- Co2NiGe [Fm-3m]: DFT (PBEsol) electronic DOS in a window of about ±0.2 eV centered on the Fermi energy 1.241 states/eV per atom, average band velocity magnitude at EF 2.328 10⁵ m/s, spin polarization near the Fermi level -56.66 %, largest on-site spin moment 1.017 μ_B
- dinickel orthosilicate spinel, spins ferromagnetic: WC V/N 9.3 A^3/atom [lab value: Ni2SiO4 (Fd-3m): volume = 9.30 Å³/atom (296 K, diffraction)]
- Ba1 Ca1 O6 Zr2 [Pmm2]: MACE-MPA-0 (machine-learned potential) V/N 15.1 A^3/atom
- Au2PbSnO4 [P-3m1], at 5 GPa: PW91 electronic DOS in a window of about ±0.2 eV centered on the Fermi energy 0.349 states/eV per atom
- FeOCl-type zirconium nitride bromide, on the lattice of ZrNI: vdW-DF2 calculated minimum vertical band gap 1.747 eV
- β-titanium: DFT (PBEsol) V/N 16.4 A^3/atom [lab value: volume = 17.68 Å³/atom (298 K, diffraction)]
- Ga4P3Sb [Amm2]: MACE-MPA-0 (machine-learned potential) (remark: without LO-TO splitting) maximum zone-center phonon frequency (no LO-TO splitting) 342 cm^-1
- Al1 As1 In3 P3 [P3m1], -0.75% uniaxial strain along [0001]: DFT (PBEsol) hole eff. mass (directional harmonic avg.) 0.164 m₀, E_strained − E_unstrained 0.524 meV atom⁻¹, uniaxial stress σ (positive in tension) -0.891 GPa
- Mg1 O7 Pb2 Sr2 [P-42₁m]: PBE+D3(BJ) (remark: doubtful: it includes the strain energy of another functional's geometry) formation energy -1.81 eV atom⁻¹
- Ga3 In1 S2 Se2 [P3m1], +1% biaxial strain in the (0001) plane: DFT-LDA V/N 23.6 A^3/atom
- Al2 N4 Nb1 O2 Ta1 [P1], -2% biaxial strain in the (001) plane: HSE06@PBE calculated band gap 4.36 eV
- Ba1 Ca1 O6 Ti2 [Pmm2]: DFT (PBE) V/N 13.1 A^3/atom